Simulation summary

When Nd₂ZnPtO₆ [#14] is calculated with HSE (remark: 4f levels left out), the theoretical energy gap is 3.4 eV.
When Ba₄ZrO₆ [#167] is calculated with HSE, the theoretical energy gap is 4.6 eV.
We ran HSE on CuMgVO₄ [#63] and found that its theoretical energy gap is 2.6 eV.
We ran HSE on NaSmGeO4 [Pnma] (remark: 4f levels left out) and found that its theoretical energy gap is 5.4 eV.
When Ba₈Sb₄H₂O [#139] is calculated with r²SCAN+rVV10, the theoretical energy gap is 0.9 eV.
When Zn₆VO₄(PO₄)₃ [#1] is calculated with HSE, the theoretical energy gap is 5.2 eV.
We ran r²SCANh on ordered Ag₂Ga₀.₈₇₅Al₀.₁₂₅BS₄ [#82] and found that its theoretical energy gap is 2.9 eV.
When ZrCu [Cm] is calculated with r²SCAN+rVV10, the theoretical energy gap is 0.0 eV.
When InSe₃ [#1] is calculated with HSE, the theoretical energy gap is 1.5 eV.
We ran HSE on Na₂Mg(CO₃)₂ [#148] and found that its theoretical energy gap is 6.6 eV.
We ran r²SCAN+rVV10 on N6S5 [C2/c] and found that its theoretical energy gap is 2.3 eV.
When Ba19In9N9 [C2/m] is calculated with r²SCAN+rVV10, the theoretical energy gap is 0.0 eV.
We ran DD-RSH-CAM with spin-orbit coupling on MgIn₂S₄ (magnesium indium sulfide) [#227] and found that its theoretical energy gap is 3.3 eV.
When Ti₈C₂N₃ [#166] is calculated with r²SCAN, the theoretical energy gap is 0.0 eV.
We ran HSE on Mo2SeS3 [P3m1] and found that its theoretical energy gap is 1.2 eV. Measurements on Mo2SeS3 (alloy, P63/mmc) find an optical gap of 1.79 eV (1 layer, photoluminescence).
We ran r²SCAN+rVV10 on FeTa₂S₆ [#8] and found that its theoretical energy gap is 1.3 eV.
When ZnHfO₃ [#148] is calculated with r²SCAN, the theoretical energy gap is 4.6 eV.
We ran rev-vdW-DF2 on Sb₇(PF₆)F₃₄ [#2] and found that its theoretical energy gap is 3.6 eV.
We ran HSE on Cd₂Sb₃Br [#15] and found that its theoretical energy gap is 1.4 eV.
When CaAl₂P₂ [#194] is calculated with HSE, the theoretical energy gap is 0.9 eV.
When BaRhAgH₆ [#216] is calculated with HSE, the theoretical energy gap is 4.1 eV.
We ran HSE on GaAl₂P₃ [#9] and found that its theoretical energy gap is 2.3 eV.
We ran HSE on RbLuW₂O₈ [#164] and found that its theoretical energy gap is 6.2 eV.
When Mn₂Fe₅Al [#139] is calculated with r²SCAN, the theoretical energy gap is 0.0 eV.